Simulation summary

With HSE06, we obtain for K2Na2SiCN4 (Cm) (remark: doubtful) an orientationally averaged effective hole mass (harmonic average) of 3.592 m0.

Calculations on WPtCd (P4/nmm) (+3% biaxial strain in the (001) plane, other dimensions held) with MACE-MPA-0 (machine-learned potential) (remark: without LO-TO splitting) yield a highest optical phonon frequency at Γ of 135 cm-1.

With LDA, we obtain for C (Fd-3m) (+1.2% uniaxial strain along [111]) a calculated Eg (direct) of 5.344 eV. As measured, unstrained C (diamond, Fd-3m) has a smallest direct gap of 7.3 eV (Γ25'v to Γ15c).

With PBEsol, we obtain for ordered CoAsSe0.25S0.75 (R3) an elastic stiffness c33 of 277.8 GPa, an elastic stiffness c44 of 131.3 GPa, a highest Γ-point phonon frequency of the simulation cell of 380.7 cm-1, a ν (Hill average) of 0.202, a polycrystalline longitudinal sound velocity of 6.676 km s⁻¹ and a polycrystalline shear wave velocity of 4.080 km s⁻¹.

With MACE-MPA-0 (machine-learned potential), we obtain for NaInSTe (Cc) a softest optical mode frequency at q = 0 (negative if unstable) of 44.82 cm-1.

With r2SCAN, we obtain for La2InGe (Fm-3m) an E_f of -0.6 eV atom⁻¹.

Calculations on ordered Sr0.5Ca0.5GeTe0.5S1.5 (Pm) with PET-OMat-S (machine-learned potential) yield a softest optical mode frequency at q = 0 (negative if unstable) of 36.11 cm-1.

Calculations on AlInO2 (I4mm) with r2SCAN yield a softest optical mode frequency at q = 0 (negative if unstable) of 206.8 cm-1, a direction-averaged optical dielectric constant of 4.463, a static refractive index n(0) averaged over directions of 2.112 and an optical birefringence (extraordinary minus ordinary) of 0.120.

Calculations on CdSiN2 (I-42d) (+2.4% (001) biaxial strain, out-of-plane dimension fixed) with r2SCAN yield an average nearest-neighbor distance of 1.910 angstrom, a shortest Cd–neighbor distance in the first coordination shell of 2.333 angstrom and a distance from Cd to its farthest first-shell neighbor of 2.333 angstrom.

Calculations on PtAg3 (Pm-3m) (+3% [111] uniaxial strain, lateral dimensions fixed) with r2SCAN+SOC yield a density of electronic states g(E) within roughly 0.2 eV on either side of the Fermi level of 0.298 states/eV per atom, an average electron speed at the Fermi level of 9.016 10⁵ m/s, an energy relative to the unstrained structure of 9.090 meV per atom and a uniaxial stress (tension positive) of 5.594 GPa.

With rVV10, we obtain for TaS2 (R-3m) a cell volume per atom of 20 Å3/atom. Experiment gives TaS2 (Fmm2) a volume of 35.06 Å³/atom (diffraction).

Calculations on Ge2BiSbSe5 (Cm) (+1% strain applied along the [100] axis) with r2SCAN yield a cell volume per atom of 28 Å3/atom.

With MEAM (force field), we obtain for L12 Fe3Pt (biaxially strained by -2.4% in the (110) plane) a cell volume per atom of 12 Å3/atom. Experimentally, unstrained Fe3Pt (Pm-3m) has a volume of 14.49 Å³/atom (diffraction).

With r2SCAN, we obtain for HfCu3 (Pm-3m) a density of electronic states g(E) within roughly 0.2 eV on either side of the Fermi level of 0.923 states/eV per atom and an average electron speed at the Fermi level of 3.774 10⁵ m/s.

With r2SCAN+D3(BJ), we obtain for TaNb3Pt (Cmmm) a density of electronic states g(E) within roughly 0.4 eV on either side of the Fermi level of 0.989 states/eV per atom and a mixing energy relative to Ta4Pt and Nb4Pt in the Fmmm structure of 2.002 meV per atom.

Calculations on Pd4Pt (Fmmm) with r2SCAN yield a density of electronic states g(E) within roughly 0.4 eV on either side of the Fermi level of 1.655 states/eV per atom and a highest Γ-point phonon frequency of the simulation cell of 214.9 cm-1.

With SOGGA, we obtain for BaCuAl6 (P4/mmm) (remark: without LO-TO splitting) a highest optical phonon frequency at Γ of 396 cm-1.

With PBEsol, we obtain for HfZr2TiO8 (P-42m) an E_f of -3.4 eV atom⁻¹.

With r2SCAN, we obtain for BiInSe2 (R-3m) an incompressibility of 37 GPa.

Calculations on CsCl-type KH with LDA yield a static dielectric constant κ of 9.

Calculations on Sr2NaLaIr (P4/mmm) with PBEsol yield an elastic stiffness c33 of 99.79 GPa, an elastic stiffness c44 of 13.71 GPa, a direction-averaged ωp of 2.869 eV, a free-carrier plasma energy in the ab plane of 2.873 eV, a c-axis Drude plasma frequency of 2.860 eV and an orientationally averaged ρλ figure of merit of 28.78 10⁻¹⁶ Ω m².

Calculations on CdZnSSe (R3m) (-1.5% uniaxial strain along [0001]) with HSE06 yield a calculated bandgap energy of 1.7 eV. Measurements on Cd0.5Zn0.5S0.5Se0.5 (wurtzite, P63mc) find a band gap of 2.45 eV (film, 300 K, optical transmission).

With PBEsol, we obtain for ordered Ni2Sn0.5Si0.5O4 (F-43m) (at 8 gigapascals) a softest optical mode frequency at q = 0 (negative if unstable) of 140.1 cm-1.

Calculations on ZrRuIrAl (F-43m) with PBEsol yield a cell volume per atom of 15 Å3/atom.

With PBEsol+D3, we obtain for Al (Fm-3m) (-2.4% uniaxial strain along [111]) an in-plane ρ0 × λ (⊥ c) of 4.906 10⁻¹⁶ Ω m² and a bulk resistivity × MFP, c direction of 5.336 10⁻¹⁶ Ω m².

With PBEsol, we obtain for Sr4BaS5 (I4/mmm) a static dielectric constant κ of 13.

Calculations on Cd2TiO4 (C2/m) with HISS+SOC yield a calculated Eg (direct) of 4.362 eV.

Calculations on wurtzite-stannite Cu2CdSiS4 (+0.75% strain applied along the [010] axis) with r2SCAN yield a cell parameter a of 7.587 angstrom, a b of 6.488 angstrom, a c-axis length of 6.231 angstrom, a ρ of 4.286 g/cm^3, an average nearest-neighbor distance of 2.232 angstrom and a shortest Cu–neighbor distance in the first coordination shell of 2.293 angstrom. As measured, Cu2CdSiS4 (Pmn21) has a = 7.6, b = 6.48, c = 6.25 Å (diffraction, on the paper's own axes). As measured, unstrained Cu2CdSiS4 (wurtz-stannite, Pmn21) has a density of 4.258 g/cm³ (300 K, X-ray).

With r2SCAN0, we obtain for alpha-Zn2V2O7 (-1% strain applied along the [001] axis) a cell volume per atom of 13 Å3/atom. As measured, unstrained Zn2V2O7 (C2/m) has a volume of 12.71 Å³/atom (diffraction).

Calculations on Pt3Ag2 (P-3m1) with MS0 yield a cell volume per atom of 15 Å3/atom.

With r2SCAN+SOC, we obtain for Ra2LaMoO6 (Fm-3m) (-1.5% biaxial strain in the (001) plane) a density of electronic states g(E) within roughly 0.2 eV on either side of the Fermi level of 0.409 states/eV per atom, an energy relative to the unstrained structure of 6.951 meV per atom and an average of the two in-plane principal stresses (tension taken as positive) of -4.655 GPa.

Calculations on SrPdGa3 (I4mm) with AM05 yield an E_f of -0.6 eV atom⁻¹.